(11-20) In2CO surface (#156), 3.7 Å film | DFT-PBE | specific surface energy: 0.71 J/m2
(010) PdPtSi2 surface (#26), 18.0 Å film | DFT-PBEsol | work function φ: 4.83 eV
MgZn (Pmma) | DFT-PBE | density of states within about 0.4 eV of the Fermi energy: 0.297 states/eV per atom
TiVSi4 (P21/m), Zn substituting for Si (site 3 of 4), 12.5% Zn | DFT (r2SCAN) | a-axis lattice constant: 6.776 Å | lattice parameter b: 3.557 Å | unit-cell parameter c: 6.995 Å | mean dopant–neighbour distance over the 12 closest atoms: 2.714 Å | relative change in volume per atom: 0.630 %
In8AuCuMn2 (#89) | DFT-PBEsol (remark: not the ground state; doubtful: it includes the strain energy of another functional's geometry) | enthalpy of mixing ΔH_mix from the I422 end members MnCuIn4 and MnAuIn4: 2.673 meV per atom
WSe2, neutral W vacancy in a sheet, 36-atom cell | WC (remark: doubtful: the moment doesn't fit the electron count, so bands are partly filled on this k-mesh) | total spin moment per cell: 1.5 Bohr magnetons | maximum site-projected spin moment: 0.146 Bohr magnetons
(11-20) ZnMgSSe surface (#156), 8.1 Å film | PET-OMat-S (machine-learned potential) | specific surface energy: 0.39 J/m2
Zn3SeS2 (#44) | DFT-PBE | enthalpy of mixing ΔH_mix from the F-43m end members ZnSe and ZnS: 6.434 meV per atom
zinc-blende GaSb (F-43m), (110) surface, 4.3 Å film | LAK | electron affinity χ: 3.76 eV; vs experimental value: electron affinity 4.06 eV (single crystal, (110) face, photoelectric threshold minus gap)
C49 TiSi2 (Cmcm), (001) surface, 7.1 Å film | DFT-PBEsol | specific surface energy: 1.88 J/m2
GaAl2B3N3P3 (#157) | HSEsol | theoretical energy band gap: 1.84 eV
(11-20) ordered Sn0.25Si0.25Ge0.5 surface (#156), 8.2 Å film, hydrogen-capped | DFT-PBEsol | theoretical direct gap E_g,dir: 1.357 eV
Bi2O2Te (bismuth oxytelluride) (#139) | DFT-PBE | a-axis lattice constant: 4.024 Å | unit-cell parameter c: 12.91 Å | D_calc: 9.178 g cm⁻³ | mean nearest-neighbour distance: 2.587 Å | minimum nearest-neighbour distance: 2.367 Å; vs experimental value: a = 3.98, c = 12.7 Å (tetragonal layered)
In2Ga4P3Sb3 (Pmm2), neutral Sb-on-In antisite, 24-atom cell, from the pure elements | DFT-PBE (remark: doubtful: it includes the strain energy of another functional's geometry) | formation energy E_f: 1.63 eV
(110) sphalerite-type cadmium(II) selenide surface, 4.3 Å film | PBE+D4 | ionization energy: 5.71 eV; vs experimental value: CdSe (phase not stated): ionisation energy 6.62 eV (single crystal, (110) face, 1x1 surface)
ordered In0.5Ga0.5P (#156), point defect V_{P}^× (next to 1 Ga and 3 In), 36-atom cell | DFT (LDA) | theoretical largest gap near E_F: 0.562 eV | theoretical gap between the highest occupied and lowest unoccupied levels: 0.000 eV; vs experimental value: undoped In0.5Ga0.5P (alloy, F-43m): band gap 1.98 eV
(100) ordered W0.5Mo0.5 surface (#12), 8.9 Å film | EAM (force field) | specific surface energy: 2.37 J/m2
BiSnSbTe4 (#160) | rVV10 (remark: doubtful: the gap is so narrow that the bands may be inverted) | directional harmonic mean hole mass ⟨1/m_h*⟩⁻¹: 0.077 mₑ
(101) AuAg surface (#123), 11.7 Å film | DFT-PBEsol | work function φ: 4.90 eV
Sn2GeSiO8 (Cmm2), neutral O vacancy (site 3 of 4), 24-atom cell, from the pure elements | DFT (r2SCAN) | formation energy E_f: 4.20 eV
alpha-cristobalite silicon dioxide (#92) | DFT-PBE | a-axis lattice constant: 5.083 Å | unit-cell parameter c: 7.098 Å | D_calc: 2.176 g cm⁻³ | mean nearest-neighbour distance: 1.626 Å | minimum nearest-neighbour distance: 1.626 Å; vs experimental value: a = 4.97, c = 6.93 Å (low cristobalite), density 2.26 g/cm³ (cristobalite, X-ray density, phase in fly ash sintered at 1200 C, X-ray diffraction)
ordered Mg0.2Zn0.8S (#160) | PET-OMat-S (machine-learned potential) | E_form: -0.93 eV per atom
BaSrHfZrO6 (I-4), Sb substituting for Zr, 1 in 4 | DFT-PBE | a-axis lattice constant: 5.876 Å | unit-cell parameter c: 8.431 Å | mean dopant–neighbour distance over the 6 closest atoms: 2.148 Å | relative change in volume per atom: 0.458 %
CoAl (cobalt monoaluminide), (100) film, about 8 Å thick (on the ordered crystal's own axes), with Ga for the outermost Al | DFT (LDA) | magnetic moment per atom: 0.31 μ_B/atom
SnNb3S8 (#44), point defect V_{Nb}^× (site 2 of 2), 24-atom cell | DFT (r2SCAN) (remark: doubtful) | density of states within about 0.4 eV of the Fermi energy: 0.419 states/eV per atom
TiVCo2Si2 (Pmn21), (100) surface, 3.6 Å film | DFT (LDA) | work function φ: 4.76 eV
AlIn2P2Sb (#44) | DFT-PBEsol | a-axis lattice constant: 4.191 Å | lattice parameter b: 4.233 Å | unit-cell parameter c: 17.87 Å | D_calc: 4.613 g cm⁻³ | mean nearest-neighbour distance: 2.526 Å | minimum nearest-neighbour distance: 2.433 Å
Hf3ZrO8 (Amm2) | DFT-PBEsol | theoretical largest gap near E_F: 4.327 eV | theoretical gap between the highest occupied and lowest unoccupied levels: 4.327 eV
spinel MgIn2O4 (Fd-3m) | AM05 | volume per atom: 13.2 Å3/atom
BiRb2K (#216) | PBE+D3 (remark: doubtful: the cell and its end members may not have kept one structure) | enthalpy of mixing ΔH_mix from the Fm-3m end members Rb3Bi and K3Bi: -8.562 meV per atom
AlGa2In2P5 (#160) | DFT-PBEsol | a-axis lattice constant: 3.971 Å | unit-cell parameter c: 48.76 Å | D_calc: 4.123 g cm⁻³ | mean nearest-neighbour distance: 2.390 Å | minimum nearest-neighbour distance: 2.345 Å
Al4GaScIn2O12 (#1) | DFT (LDA) (remark: doubtful: it includes the strain energy of another functional's geometry) | enthalpy of mixing ΔH_mix from the Cm end members InGaAl2O6 and InScAl2O6: 5.504 meV per atom